compound	symmetry	functional	remark	result	experimental value
tetragonal zirconium monosulfide	P4/nmm	HSE06	-	atomic volume 17.7 Å³/atom	volume 19.88 Å³/atom (diffraction)
MgLaNi2Ga2	P-3m1	LDA	doubtful: it includes the strain energy of another functional's geometry	formation enthalpy -0.44 eV/atom	-
trigonal CMo2	P-3m1	r2SCAN	-	DOS within ~0.2 eV of EF 0.474 states/eV per atom; average Fermi velocity 6.414 10⁵ m/s	-
orthorhombic MnFe3Co2Ni2	C222	PBEsol	doubtful	formation enthalpy 0.02 eV/atom	-
triclinic ordered BeZn1.5Cd0.5SeSTe	P1	r2SCAN	-	average electronic part of the relative permittivity 6.444; long-wavelength index of refraction (isotropic average) 2.539	-
tetragonal MgCdCu	P4/nmm	PBEsol	-	ρλ figure of merit for c-axis transport 10.76 10⁻¹⁶ Ω m²	-
monoclinic CaFeOSe	P2_1	PBE0	-	computed energy gap 3.66 eV	CaFeOSe (orthorhombic layered, corner-shared FeSe2O2 tetrahedra, Pnma): band gap 1.83 eV (single crystal, 300 K, single-crystal optical absorption)
tetragonal Ca3GaN3	P4/mmm	MS0	-	DOS within ~0.2 eV of EF 0.228 states/eV per atom	-
RuCu2	P-3m1	PBEsol	-	minimum optical phonon frequency ω_min at the Γ point (imaginary modes negative) 109.2 1/cm; basal-plane ρe-ph at 300 K 11.30 micro-ohm cm; ρph(300 K) along c 14.27 micro-ohm cm; λe-ph 0.467; conduction-electron mean free path at 300 K 5.928 nm	-
orthorhombic CdVAlO4	Imma	CHGNet 0.3.0 (machine-learned potential)	-	B0 139 GPa	-
rhombohedral Sr2AgSb	R-3m	LAK	-	computed energy gap 0.29 eV	-
orthorhombic Pd4Si	Cmmm	r2SCAN+SOC	-	atomic volume 15.2 Å³/atom	-